Computed values

r2SCAN+rVV10 predicts that TiMo$_3$Se$_2$Te$_6$ in P3m1 (+1% uniaxial deformation along [1$\bar{1}$00]) (remark: without LO-TO splitting) has a maximum zone-center phonon frequency (no LO-TO splitting) of 323 1/cm.

r²SCAN predicts that InGa$_2$Al$_3$N$_6$ in P3m1 has a lattice parameter a of 3.195 Å, a lattice constant c of 15.67 Å, a ρ of 5.025 g cm⁻³ and a mean distance to the closest neighbouring atom of 1.920 Å.

HSE06 predicts that yttrium mononitride (YN) in P6$_3$/mmc (remark: doubtful: it includes the strain energy of another functional's geometry) has an E$_{form}$ of -1.8 eV atom⁻¹. When YN (cubic, Fm-3m) is measured, the formation enthalpy is -299.2 kJ/mol (298 K).

PET-OMat-S (machine-learned potential) predicts that Pt$_5$Cu in P$\bar{6}$2m has a Hill shear modulus of 45.68 GPa, an E$_{VRH}$ of 128.1 GPa, an elastic modulus C$_{11}$ of 304.6 GPa, an elastic modulus C$_{12}$ of 194.6 GPa, an elastic modulus C$_{13}$ of 169.1 GPa and an elastic modulus C$_{33}$ of 300.7 GPa.

LC-ωPBE predicts that BiNbO4 in C2/c (-2% biaxial strain in the (001) plane) has a computed band gap of 8.8 eV. In the lab, unstrained BiNbO4 (phase not stated) shows a band gap of 2.6 eV.

optPBE-vdW gives ScNi2P2 in I4/mmm an E$_{form}$ of -0.9 eV atom⁻¹.

r2SCAN+rVV10 gives Rb$_2$PdCuF$_6$ in Fm$\bar{3}$m an E$_{form}$ of -2.3 eV atom⁻¹.

HSE12s gives Si$_3$Ge$_2$Sn in I$\bar{4}$m2 (external pressure of 2 GPa) a computed direct band gap of 0.693 eV.

mBJ gives Ba$_2$HfPtO$_6$ in Fm$\bar{3}$m (remark: doubtful) a hole effective mass (harmonic mean over directions) of 2.308 m_e.

r2SCAN+SOC predicts that Zr2AgAl in P4/mmm (+1.5% uniaxial strain along [110]) has a cell volume per atom of 19 Å³/atom.

r2SCAN+rVV10 predicts that ZrTiSe$_3$Te in P3m1 has a ρ of 5.512 g cm⁻³, a mean distance to the closest neighbouring atom of 2.655 Å, a lattice parameter a of 3.729 Å, a lattice constant c of 12.60 Å and a mean Ti-site bond distance (CN = 6) of 2.673 Å.

PBEsol predicts that potassium azide (KN$_3$) in R$\bar{3}$m (remark: without LO-TO splitting) has a maximum zone-center phonon frequency (no LO-TO splitting) of 2205 1/cm. In experiments on KN3 (I4/mcm), the highest zone-centre phonon is 2002 cm⁻¹ (infrared).

WC predicts that TiMoWAl in P4mm has an electronic density of states near the Fermi level (within about 0.2 eV) of 0.580 states/eV per atom and a mean magnitude of the group velocity on the Fermi surface of 2.855 10⁵ m/s.

PBEsol gives BaCo$_2$Sb$_2$ in I4/mmm an electronic density of states near the Fermi level (within about 0.2 eV) of 0.651 states/eV per atom, a near-E$_F$ spin polarization of 5.84 %, a Hill shear modulus of 31.86 GPa, an E$_{VRH}$ of 82.20 GPa, an elastic modulus C$_{11}$ of 137.8 GPa and an elastic modulus C$_{12}$ of 38.28 GPa.

PET-OMat-S (machine-learned potential) predicts that W3B2 in P4/mbm has an E$_{form}$ of -0.3 eV atom⁻¹.

r²SCAN predicts that Mg$_2$YAu$_2$ in I4/mmm has a ρ of 8.277 g cm⁻³, a mean distance to the closest neighbouring atom of 2.829 Å, a lattice parameter a of 4.090 Å, a lattice constant c of 12.75 Å and a mean first-shell distance at the Au site of 2.736 Å.

DD-RSH-CAM predicts that KBiSe$_2$ in R3m (external pressure of 4.5 GPa) has a computed direct band gap of 2.125 eV. As measured, KBiSe2 (alloy, Fm-3m) at ambient pressure has a band gap of 0.84 eV (diffuse reflectance).

MACE-MPA-0 (machine-learned potential) predicts that MgTlO$_6$Cl in P312 has a lowest Γ-point phonon frequency excluding acoustic modes (imaginary reported as negative) of 75.01 1/cm.

PBEsol gives Mg2CdO3 in Immm an E$_{form}$ of -2.1 eV atom⁻¹.

MS-B86bl gives Zn$_2$Al$_7$ in P$\bar{3}$1m a cell volume per atom of 16 Å³/atom.

r2SCAN+rVV10 gives trifluorosilane (SiHF$_3$) in Cmc2$_1$ (external pressure of 6 GPa) a computed direct band gap of 9.007 eV.

r²SCAN predicts that CaBi$_2$TiO$_6$ in R3 (external pressure of 6 GPa) (remark: without LO-TO splitting) has a maximum zone-center phonon frequency (no LO-TO splitting) of 694 1/cm.

PBEsol+SOC predicts that CrIr$_3$ in P2/m (remark: not the ground state) has a magnetic moment per atom of 0.0 Bohr magnetons per atom.

PBEsol predicts that Zr$_8$LiPdAg$_2$ in I4/mmm (+1.5% shear deformation between [100] and [001]) (remark: without LO-TO splitting) has a maximum zone-center phonon frequency (no LO-TO splitting) of 413 1/cm.

HSE06 predicts that BaPdLiIn in R3m has a computed band gap of 0.0 eV.

rVV10 gives PdNb2S4Se2 in C2/m (+1% uniaxial strain along [010], other dimensions held) a lowest Γ-point phonon frequency excluding acoustic modes (imaginary reported as negative) of 72.47 1/cm.

PBEsol+SOC gives OsHBr$_6$ in C2/m (external pressure of 2 GPa) a largest local spin magnetic moment μ$_{spin}$ of 0.999 Bohr magnetons and a maximum on-site orbital magnetic moment (absolute value) of 0.012 Bohr magnetons.

PBEsol predicts that Ti$_5$In in P$\bar{6}$2m ((0001)-plane biaxial strain: +1%) (remark: without LO-TO splitting) has a maximum zone-center phonon frequency (no LO-TO splitting) of 245 1/cm.

PBEsol predicts that zinc-blende MgSe in F-43m (-1.5% biaxial strain in the (110) plane) has a cell volume per atom of 26 Å³/atom.

LDA predicts that Ba$_2$ScSbO$_6$ in Fm$\bar{3}$m has an E$_{form}$ of -3.1 eV atom⁻¹.

LDA predicts that Ba5Te3SSe in Cm (+3.6% shear strain between [001] and [010]) has a computed band gap of 1.4 eV.

HSE06 predicts that ZrMoSi$_2$ in Pmm2 has an electronic density of states near the Fermi level (within about 0.2 eV) of 0.364 states/eV per atom and a mean magnitude of the group velocity on the Fermi surface of 6.759 10⁵ m/s.